Computed values

formula	space group	case	method	remark	result	lab value
InScAlN<sub>3</sub>	Cm, #8	-	PET-OMat-S+D3(BJ) (machine-learned potential)	-	formation energy from the elements -1.1 eV per atom	-
ordered GaP<sub>0.5</sub>As<sub>0.5</sub>	Pmn2<sub>1</sub>, #31	(1 0 0) surface, t<sub>film</sub> = 5.9 Å	MS2	-	electron affinity 4.5 eV	-
AlBN<sub>2</sub>	Cm, #8	C<sub>N</sub> defect (4-fold site), substituted fraction x = 1/16	LAK	doubtful: it includes the strain energy of another functional's geometry	substitution energy 3.8 eV	-
ordered GaAs<sub>0.5</sub>Sb<sub>0.5</sub>	Pmc2<sub>1</sub>, #26	-	PET-OMat-S (machine-learned potential)	-	formation energy from the elements -0.2 eV per atom	-
TaNbCN	R3m, #160	(11-20) surface, t<sub>film</sub> = 6.3 Å	PBEsol	-	work function Φ 3.9 eV	-
NbP	I41md	(110) surface, 7.0 Å film	LDA	doubtful: it includes the strain energy of another functional's geometry	specific surface energy 2.7 J/m²	-
HfTaNbC<sub>3</sub>	P3m1, #156	V<sub>Hf</sub><sup>0</sup> defect, 24-atom supercell, elemental reference states	r2SCAN	-	E<sub>f</sub> 6.5 eV	-
SiGe5N8	Pm	neutral N vacancy (site 1 of 8), 28-atom cell	r2SCAN	-	average nearest-neighbor outward relaxation at the defect site -0.089 Å; displacement d<sub>max</sub> of the most displaced host atom 0.349 Å	-
CoFe	-	(110)-oriented slab, thickness ≈ 10 Å, Ti substituted for the outermost Fe	r2SCAN	doubtful	calculated band gap 0.0 eV	-
β-Si3N4	P63/m	-	PBEsol	-	calculated largest eigenvalue gap in the neighborhood of the Fermi level 4.185 eV; calculated energy separation between the highest filled and lowest empty states 4.185 eV	Si3N4 (amorphous): band gap = 5.0 eV (approximate value)
TiMo<sub>2</sub>Si<sub>6</sub>	C222, #21	V<sub>Mo</sub><sup>0</sup> defect, 36-atom supercell	PBE	-	average nearest-neighbor outward relaxation at the defect site -0.073 Å; displacement d<sub>max</sub> of the most displaced host atom 0.147 Å	-
BC8 Sn	-	-	MACE-MPA-0 (machine-learned potential)	-	atomic volume 33 A^3/atom	Sn (I41/amd): volume = 27.05 Å³/atom (diffraction)
Ga<sub>4</sub>P<sub>3</sub>N	P-43m, #215	Ga<sub>P</sub><sup>0</sup> defect, 32-atom supercell, elemental reference states	PET-OMAD-S (machine-learned potential)	-	E<sub>f</sub> 2.1 eV	-
ordered Ga<sub>0.5</sub>Al<sub>0.5</sub>As	C2, #5	(1 0 0) surface, t<sub>film</sub> = 14.2 Å	LDA	-	valence band maximum below the vacuum level 5.2 eV	-
chalcopyrite MgSnP<sub>2</sub>	-	(1 1 0) surface, t<sub>film</sub> = 4.2 Å	revTPSS	doubtful: it includes the strain energy of another functional's geometry	specific surface energy 0.6 J/m²	-
ordered Cd<sub>0.2</sub>Hg<sub>0.8</sub>Te	R3m, #160	(11-20) surface, t<sub>film</sub> = 6.9 Å	PBEsol	-	mean distance to the closest neighbouring atom 2.779 Å; slab thickness between the outermost nuclei 5.021 Å; closest atom–atom distance 2.764 Å	-